{"formula": "Ag2GeTe3", "sg": "Cmc21", "case": "-3% biaxial strain in the (100) plane", "xc": "r2SCAN", "calculated lowest direct band-gap energy E_dir [eV]": 0.284}
{"formula": "orthorhombic Al₄PtCo₂", "sg": "Imm2, orthorhombic", "xc": "SevenNet-l3i5 (machine-learned potential)", "wavenumber of the lowest-lying optical phonon at the Brillouin zone centre (negative if imaginary) [cm-1]": -40.98}
{"formula": "orthorhombic NiYGe₂", "sg": "Cmcm, orthorhombic", "xc": "MACE-MPA-0 (machine-learned potential)", "E_f [eV per atom]": -0.71}
{"formula": "trigonal Al₄Fe₃Mn₂", "sg": "P3̄m1, trigonal", "case": "at 8 gigapascals", "xc": "PBEsol", "volumetric strain [%]": -4.269}
{"formula": "rhombohedral VCl₃", "sg": "R3̄, rhombohedral", "xc": "LDA", "calculated bandgap [eV]": 0.00, "experimental value": "VCl3 (R-3): band gap 2.08 eV (film, 1 layer, 4.3 K, scanning tunnelling spectroscopy)"}
{"formula": "C10H4Br4N2", "sg": "Cc", "case": "at 2 GPa", "xc": "r2SCAN-L", "remark": "doubtful", "reciprocal of the direction-averaged inverse hole effective mass [m0]": 9.171}
{"formula": "orthorhombic Al₃Ga₂Sc₃N₈", "sg": "Cmm2, orthorhombic", "xc": "r2SCAN", "E_f [eV per atom]": -1.42}
{"formula": "CuAgSi4As6", "sg": "Cm", "xc": "SG4", "calculated bandgap [eV]": 0.00}
{"formula": "Sr4ZnCdSi4O2S12", "sg": "P-4", "xc": "HSE06", "conduction-band effective mass [m0]": 0.37}
{"formula": "orthorhombic CTe₂", "sg": "Pbcn, orthorhombic", "case": "at 2 gigapascals", "xc": "HSE06+D3(BJ)", "remark": "doubtful: it relaxed to a cell whose proportions differ from the given one's by over 8%", "atomic volume [Å^3/atom]": 26.2}
{"formula": "CO2", "sg": "Pnma", "xc": "r2SCAN+D3(BJ)", "remark": "doubtful: two programs disagree under rVV10", "atomic volume [Å^3/atom]": 14.0, "experimental value": "CO2 (Pa-3): volume 14.82 Å³/atom (150 K, diffraction)"}
{"formula": "orthorhombic InAuCa", "sg": "Pnma, orthorhombic", "case": "at 4 gigapascals", "xc": "rMS-RPBEl", "average DOS within approximately ±0.4 eV of the Fermi level [states/eV per atom]": 0.410}
{"formula": "monoclinic ZrPdCoSi₂", "sg": "C2, monoclinic", "xc": "r2SCAN", "atomic volume [Å^3/atom]": 14.5}
{"formula": "cubic HfAg₃NaTe₄", "sg": "P4̄3m, cubic", "case": "[001] axis strained uniaxially by +2.4%", "xc": "PBEsol", "reciprocal of the direction-averaged inverse hole effective mass [m0]": 0.467, "strain energy per atom [meV/atom]": 1.537, "axial stress under uniaxial loading (tensile positive) [GPa]": 0.697}
{"formula": "Li3Ge", "sg": "Fm-3m", "xc": "HSE03", "average DOS within approximately ±0.2 eV of the Fermi level [states/eV per atom]": 0.301, "mean Fermi velocity ⟨vF⟩ [10⁵ m/s]": 8.400}
{"formula": "tetragonal Mn₄MgSe₂Te₃", "sg": "I4̄m2, tetragonal", "case": "ferromagnetic order", "xc": "GW (G0W0@r2SCAN)", "calculated bandgap [eV]": 1.61}
{"formula": "monoclinic Si₂C₃", "sg": "C2/m, monoclinic", "case": "[100] axis strained uniaxially by +1%", "xc": "GFN1-xTB (tight binding)", "atomic volume [Å^3/atom]": 10.5}
{"formula": "monoclinic MnV₃O₈", "sg": "Cm, monoclinic", "xc": "HSE06", "remark": "doubtful", "calculated bandgap [eV]": 1.14}
{"formula": "tetragonal AgMnSc₂C", "sg": "P4/mmm, tetragonal", "xc": "PBEsol", "remark": "not the ground state", "E_f [eV per atom]": -0.34}
{"formula": "trigonal SnTi₂Se₆", "sg": "P3̄1m, trigonal", "case": "+1.2% shear, axes [112̄0] and [11̄00]", "xc": "rev-vdW-DF2", "average DOS within approximately ±0.2 eV of the Fermi level [states/eV per atom]": 0.401, "strain energy per atom [meV/atom]": 0.251, "shearing stress [GPa]": 0.300}
{"formula": "hexagonal CHF₃", "sg": "P6₃, hexagonal", "case": "at 8 gigapascals", "xc": "r2SCAN+D3(BJ)", "atomic volume [Å^3/atom]": 8.4}
{"formula": "cubic SnCoCu₂", "sg": "F4̄3m, cubic", "xc": "rev-vdW-DF2", "average DOS within approximately ±0.2 eV of the Fermi level [states/eV per atom]": 0.679, "mean Fermi velocity ⟨vF⟩ [10⁵ m/s]": 4.761}
{"formula": "Li2MgCl4", "sg": "Cmmm", "xc": "PET-OMat-S (machine-learned potential)", "bulk modulus B0 [GPa]": 24}
{"formula": "rhombohedral Ga₃AlN₂As₂", "sg": "R3m, rhombohedral", "xc": "MACE-MPA-0 (machine-learned potential)", "atomic volume [Å^3/atom]": 17.0}